Crystal & Symmetry & Case & Method & Cell volume per atom [Å^3/atom] & measured \\
\hline
magnesium hydroxychloride & P6$_3$mc & no spin & PBE & 14.2 & - \\
hexagonal perovskite rubidium nickel chloride & - & - & r²SCAN+U+rVV10 & 24.2 & volume 24.74 Å³/atom (diffraction) \\